Computed values

Crystal & Space group & Case & Functional & Result & lab value \\
\hline
AgHgAsS3 & Cc & -4.5% biaxial strain in the (001) plane & LDA & calculated band gap 1.25 eV & unstrained AgHgAsS3 (Cc): band gap 1.9 eV (powder) \\
simple cubic bismuth & Pm-3m & - & GGA-PBE & volume 35.4 Å³ per atom & Bi (R-3m): volume 35.39 Å³/atom (diffraction) \\
MgAl3B8 & C2/m & - & GGA-PBEsol & formation energy -0.12 eV per atom & - \\
HfCd2 & Fd-3m & with the lattice vectors of HfZn2 & CHGNet 0.3.0 (machine-learned potential) & bulk modulus 252 GPa & - \\